With DFT (r2SCAN), we obtain for HfSnO4 (space group P2/c) an E_ST (hole) of 0.70 eV, a self-trapped hole level depth of 1.89 eV and a STH level depth on oxygen of 1.89 eV.
With DFT (r2SCAN), we obtain for the (11-21) surface of BaPd3Au2 (space group P6/mmm, no. 191) a γ_surf of 1.11 J/m2.
Calculations on 2H-CuCrO2 with r2SCAN+U yield a calculated smallest direct band-gap energy E_g,dir of 2.61 eV. Experimentally, CuCrO2 (R-3m) has a smallest direct gap of 3.24 eV (powder, 295 K, diffuse reflectance).
With r2SCAN+rVV10, we obtain for Cs2SnS3 (space group C2/m, no. 12) an average volume per atom of 35.7 Å³/atom.